We ran GLLB-SC on SrTiO3 [Amm2] (on the lattice of BaTiO3) and found that its theoretical minimum vertical band gap is 5.109 eV. When unstrained SrTiO3 (cubic perovskite, Pm-3m) is measured, the smallest direct gap is 3.75 eV.

When α-cristobalite SiO2 [P4_12_12] (+2% uniaxial strain along [001]) is calculated with DFT-LDA, the volume per atom is 12.9 Å³ per atom. In experiments on unstrained SiO2 (P41212), the volume is 14.35 Å³/atom (diffraction).

When Al3As2Sb [Imm2] (+2.4% uniaxial strain along [100], other dimensions held) is calculated with DFT (PBE), the theoretical band gap is 1.15 eV.

When AlCdCuO3 [P3m1] (at 8 GPa) is calculated with MACE-MPA-0 (machine-learned potential), the volume per atom is 10.3 Å³ per atom.

When ordered Sn0.5Si0.5O2 [Cmmm] (+1% biaxial strain in the (001) plane) is calculated with HSE06@PBE, the theoretical minimum vertical band gap is 3.866 eV.

We ran LDA (VWN) on NiCl2 [Fm-3m] and found that its net magnetic moment μ is 0.67 μB per atom.

We ran DFT (PBE) on Ni3Co3FeMn [P-4m2] (+2% biaxial strain in the (001) plane) and found that its cell length a is 3.632 angstrom, its c-axis lattice parameter is 6.865 angstrom, its mass density is 8.504 g/cm³, its mean distance to the closest neighbouring atom is 2.490 angstrom, its shortest Ni–neighbor distance in the first coordination shell is 2.481 angstrom and its d_max from Ni to its first coordination shell is 2.568 angstrom.

We ran DFT (PBE) on ordered Mg0.25Cd0.25Zn0.5S [P3m1] and found that its cell length a is 3.972 angstrom, its c-axis lattice parameter is 13.06 angstrom, its mass density is 3.682 g/cm³, its mean distance to the closest neighbouring atom is 2.397 angstrom, its shortest Zn–neighbor distance in the first coordination shell is 2.347 angstrom and its d_max from Zn to its first coordination shell is 2.408 angstrom.

We ran PBE+D3(BJ) on AlGa2Sb3 [Imm2] (at 4.5 GPa) and found that its theoretical minimum vertical band gap is 0.949 eV.

When Si2GeSn [Pmm2] is calculated with PET-MAD-S 1.6 (machine-learned potential), the min. optical phonon freq. at Γ (imag. as negative) is 89.90 cm^-1.

We ran DFT (PBEsol) on Al3NO3 [R-3m] (-1% uniaxial strain along [0001]) and found that its average Poisson strain is 0.178 %.

When Th2N2S [I4/mmm] is calculated with DFT (PBEsol), the volume per atom is 19.0 Å³ per atom.

When WMo2Si6 [C222] (-2% uniaxial strain along [100]) is calculated with DFT (PBEsol), the d_max from Si to its first coordination shell is 2.664 angstrom and the average Poisson strain is 0.402 %.

We ran SCAN on ordered Si0.5Ge0.5 [P-3m1] and found that its enthalpy of formation is 0.03 eV/atom.

We ran DFT (PBEsol) on SnSi3CGe3 [Cm] (+1.5% biaxial strain in the (100) plane) and found that its cell length a is 12.49 angstrom, its lattice parameter b is 3.893 angstrom, its c-axis lattice parameter is 6.734 angstrom, its mass density is 4.455 g/cm³, its mean distance to the closest neighbouring atom is 2.200 angstrom and its shortest Sn–neighbor distance in the first coordination shell is 2.320 angstrom.

We ran GW (G₀W₀@LDA) on zinc-blende Si0.5Sn0.5 and found that its theoretical band gap is 0.96 eV.

We ran RPBE on ordered KTa0.5Nb0.5O3 [R3m] (+4.5% biaxial strain in the (0001) plane) and found that its CBM effective mass is 1.67 mₑ.

We ran PET-OMat-S (machine-learned potential) on Cu7Ni [C2/m] (+1.2% biaxial strain in the (001) plane) and found that its strain energy is 2.897 meV/atom and its direction-averaged in-plane stress σip (positive for tension) is 3.225 GPa.

When ordered Al0.25Ga0.75P [P-43m] (+3% biaxial strain in the (001) plane, other dimensions held) is calculated with PET-OMAD-S (machine-learned potential), the strain energy is 19.03 meV/atom and the direction-averaged in-plane stress σip (positive for tension) is 4.736 GPa.

We ran SevenNet-0 (machine-learned potential) on A15 CoV3 (+1.6% biaxial strain in the (001) plane) and found that its volume per atom is 12.7 Å³ per atom.

When Cd3S2Se [P-3m1] is calculated with LAK (remark: doubtful: it includes the strain energy of another functional's geometry), the enthalpy of formation is -0.74 eV/atom.

We ran DFT (PBE) on AuIn [P4/mmm] (started as Cmmm) (remark: doubtful) and found that its D(E) averaged from about 0.2 eV below to about 0.2 eV above EF is 0.282 states/eV per atom and its mean carrier speed at the Fermi energy is 11.88 10⁵ m/s.

When Re2EuSiC [Cmcm] is calculated with PBE+U, the cell length a is 4.046 angstrom, the lattice parameter b is 10.83 angstrom and the c-axis lattice parameter is 7.451 angstrom.

We ran DFT-LDA on ZnPb4Se5 [I4/mmm] and found that its enthalpy of formation is -0.49 eV/atom.

When YLaS3 [P3m1] (+1.2% uniaxial strain along [0001]) is calculated with HSE06 hybrid DFT, the theoretical band gap is 2.95 eV. Experiment gives unstrained YLaS3 (P21/m) a band gap of 2.0 eV (at an unstated temperature).

We ran optB86b-vdW on ordered Sn0.5Ge0.5 [C2/m] (+2.25% biaxial strain in the (001) plane) and found that its volume per atom is 24.2 Å³ per atom.

We ran PET-OMat-S (machine-learned potential) on ordered Ga0.5Al0.5N [Pmn2_1] and found that its arithmetic mean of the Voigt and Reuss shear moduli is 117.9 GPa, its aggregate Young's modulus Y (VRH) is 290.3 GPa, its Voigt-Reuss-Hill Poisson ratio ν_VRH is 0.231, its Vickers hardness (empirical model) is 17.80 GPa, its polycrystalline longitudinal sound velocity is 8.533 km/s and its speed of sound (shear waves, polycrystal) is 5.045 km/s.

When ThGa [R-3m] is calculated with DFT (PBEsol), the enthalpy of formation is -0.23 eV/atom.

We ran rev-vdW-DF2 on Ge2SbGaTe5 [P3m1] (at 3 GPa) and found that its D(E) averaged from about 0.2 eV below to about 0.2 eV above EF is 0.288 states/eV per atom.

We ran HSE06 hybrid DFT on LiNbO3 [P21/c] (-2.25% uniaxial strain along [100]) and found that its theoretical minimum vertical band gap is 4.932 eV. In experiments on unstrained LiNbO3 (R3c), the smallest direct gap is 4.0 eV (single crystal, 298 K, direct transition).

We ran r2SCAN meta-GGA on FeCuSrF6 [P-31c] and found that its maximum spin magnetic moment on a single atom is 4.010 μB.

We ran DFT-LDA on CdI2-type HfS2 (-1.2% biaxial strain in the (0001) plane) and found that its volume per atom is 20.3 Å³ per atom.